[PBE+D3(BJ)] ordered Au2Sb0.5As0.5 (P4mm), in the unit cell of Cu4SbAs: electronic DOS in a window of about ±0.2 eV centered on the Fermi energy = 0.313 states/eV per atom
[DFT (LDA)] AlBNSb (P-6m2) (remark: doubtful): electronic DOS in a window of about ±0.2 eV centered on the Fermi energy = 0.077 states/eV per atom
[revPBE] CsTiBr3 (P63/mmc), uniaxial strain ε = +1% along [1-100]: electronic DOS in a window of about ±0.2 eV centered on the Fermi energy = 0.777 states/eV per atom, spin polarization around the Fermi energy = 80.78 %, largest atomic spin magnetic moment = 1.395 μB
[DFT-PBE] Fe5Mn3 (Im-3m): electronic DOS in a window of about ±0.2 eV centered on the Fermi energy = 1.165 states/eV per atom, spin polarization around the Fermi energy = 50.69 %, largest atomic spin magnetic moment = 2.137 μB
[MS2] ordered TaSi0.75Ge0.25 (Pmmm): electronic DOS in a window of about ±0.2 eV centered on the Fermi energy = 0.405 states/eV per atom
[revPBE] TaNbC2 (P-6m2): electronic DOS in a window of about ±0.2 eV centered on the Fermi energy = 0.451 states/eV per atom
[DFT-PBEsol] FeNi2 (Fd-3m): electronic DOS in a window of about ±0.2 eV centered on the Fermi energy = 1.298 states/eV per atom, spin polarization around the Fermi energy = -71.25 %, largest atomic spin magnetic moment = 2.982 μB
[DFT-PBE] La2FeAlO6 (I4/m), -1.5% biaxial strain in the (110) plane (remark: doubtful: the cells may be in different spin or electronic states, so their differences needn't come from the stated change): electronic DOS in a window of about ±0.2 eV centered on the Fermi energy = 0.513 states/eV per atom, spin polarization around the Fermi energy = -100 %, largest atomic spin magnetic moment = 0.881 μB, strain energy Es = -24.04 meV/atom, average in-plane normal stress (+ tensile, − compressive) = -2.683 GPa
[rev-vdW-DF2] ordered Cd0.5Zn0.5O (P4mm), in the unit cell of CdSnO2: electronic DOS in a window of about ±0.2 eV centered on the Fermi energy = 0.165 states/eV per atom, mean Fermi speed = 3.782 10⁵ m/s
[LDA+SOC] AlRu (Pm-3m), in the unit cell of AlNi: electronic DOS in a window of about ±0.2 eV centered on the Fermi energy = 0.649 states/eV per atom, mean Fermi speed = 6.437 10⁵ m/s
[DFT-PBEsol] NiFe (R-3m): electronic DOS in a window of about ±0.2 eV centered on the Fermi energy = 0.904 states/eV per atom, mean Fermi speed = 3.506 10⁵ m/s, spin polarization around the Fermi energy = -57.34 %, largest atomic spin magnetic moment = 2.539 μB; vs expt.: Fe0.5Ni0.5 (alloy, Fm-3m): ordered moment 2.54 μB (single crystal, for Fe, 300 K, disordered, neutron scattering)
[AM05] LaIrGe (I41md), in the unit cell of LaAlGe: electronic DOS in a window of about ±0.2 eV centered on the Fermi energy = 0.691 states/eV per atom
[revTPSS] TiRh (P4/mmm): electronic DOS in a window of about ±0.2 eV centered on the Fermi energy = 1.189 states/eV per atom, mean Fermi speed = 3.652 10⁵ m/s
[rev-vdW-DF2] ordered Hf0.5Ti0.5SeTe (P3m1), biaxial ε∥ = -0.5%, (0001) plane (remark: doubtful): electronic DOS in a window of about ±0.2 eV centered on the Fermi energy = 0.290 states/eV per atom
[DFT-PBEsol] SrRuO3 (I4/mcm), -2.4% biaxial strain in the (100) plane: electronic DOS in a window of about ±0.2 eV centered on the Fermi energy = 0.598 states/eV per atom, spin polarization around the Fermi energy = -18.04 %, largest atomic spin magnetic moment = 1.071 μB; vs expt.: unstrained SrRuO3 (Pnma): ordered moment 1.4 μB (for Ru, neutron powder diffraction)
[PBE+rVV10L] Sr5Hg4Al (P4/mmm): electronic DOS in a window of about ±0.2 eV centered on the Fermi energy = 0.638 states/eV per atom
[TPSS] cubic perovskite SrNbO3, in the unit cell of BaNbO3: electronic DOS in a window of about ±0.2 eV centered on the Fermi energy = 0.257 states/eV per atom
[BLYP] ThP2 (P4/nmm): electronic DOS in a window of about ±0.2 eV centered on the Fermi energy = 0.417 states/eV per atom
[DFT-PBE] ordered Zr0.25Ti0.75Si0.75Ge0.25 (Pm): electronic DOS in a window of about ±0.2 eV centered on the Fermi energy = 0.297 states/eV per atom
[vdW-DF] Hf2TaSe6 (P-3m1), in the unit cell of Hf2VSe6: electronic DOS in a window of about ±0.2 eV centered on the Fermi energy = 0.317 states/eV per atom
[DFT-PBEsol] Pt3PdGeSi3 (Pm), uniaxial strain ε = -1% along [010]: electronic DOS in a window of about ±0.2 eV centered on the Fermi energy = 0.247 states/eV per atom, strain energy Es = 0.592 meV/atom, σ_uniaxial (tensile > 0) = -1.249 GPa
[PBEsol+D3(BJ)] AlGaNAs (Cm): electronic DOS in a window of about ±0.2 eV centered on the Fermi energy = 0.135 states/eV per atom
[DFT-PBE] CoPt3GeSi3 (Pm), -1% biaxial strain in the (010) plane: electronic DOS in a window of about ±0.2 eV centered on the Fermi energy = 0.290 states/eV per atom, strain energy Es = 2.265 meV/atom, average in-plane normal stress (+ tensile, − compressive) = -2.291 GPa
[MS2] Heusler TaRu2Al (Fm-3m), at 15 GPa: electronic DOS in a window of about ±0.2 eV centered on the Fermi energy = 0.036 states/eV per atom
[RPBE] B2 nickel monoaluminide (Pm-3m): electronic DOS in a window of about ±0.2 eV centered on the Fermi energy = 0.434 states/eV per atom
[DFT-PBEsol] Ge5Si2C3 (Cm), at 12 GPa: electronic DOS in a window of about ±0.2 eV centered on the Fermi energy = 0.288 states/eV per atom
[DFT-PBEsol] Pt2Ni3Ge2Si3 (P3m1), at 6 GPa: electronic DOS in a window of about ±0.2 eV centered on the Fermi energy = 0.437 states/eV per atom
[DFT-PBEsol] GeSiCSn (Pmn21), +3% uniaxial strain along [100], other dimensions held: electronic DOS in a window of about ±0.2 eV centered on the Fermi energy = 0.281 states/eV per atom, σ_uniaxial (tensile > 0) = 5.712 GPa
[DFT (LDA)] α-NiS (P63/mmc), +1% biaxial strain in the (0001) plane: electronic DOS in a window of about ±0.2 eV centered on the Fermi energy = 0.603 states/eV per atom, mean Fermi speed = 3.753 10⁵ m/s, strain energy Es = 1.973 meV/atom
[revPBE] A15 Mo3Ga (Pm-3n): electronic DOS in a window of about ±0.2 eV centered on the Fermi energy = 0.450 states/eV per atom
[DFT-PBEsol] NiAs-type MoN (P63/mmc), -2.4% uniaxial strain along [0001]: electronic DOS in a window of about ±0.2 eV centered on the Fermi energy = 0.437 states/eV per atom, mean Fermi speed = 7.129 10⁵ m/s, strain energy Es = 12.61 meV/atom, σ_uniaxial (tensile > 0) = -17.40 GPa
[LAK] antiperovskite ZnCNi3: electronic DOS in a window of about ±0.2 eV centered on the Fermi energy = 0.815 states/eV per atom